At the HSE06 level, beta-zirconium nitride chloride shows a calculated smallest direct gap of 3.206 eV. Experiment gives ZrNCl (R-3m) a smallest direct gap of 3.4 eV (at an unstated temperature, by optical absorption). At the HSE06 level, BN (boron nitride) [#187] shows a calculated smallest direct gap of 5.800 eV. Experimentally, BN (hexagonal (h-BN), P63/mmc) has a smallest direct gap of 6.45 eV (film, doped, 300 K, photocurrent excitation spectroscopy). At the HSE06 level, rock salt magnesium oxide shows a calculated smallest direct gap of 6.480 eV. Experimentally, it has a band gap of 7.8 eV (rock-salt, approximate). According to r²SCAN, the (11-20) surface of InAlO3 [R3m] (6.5 Å film) has a calculated smallest direct gap of 2.194 eV.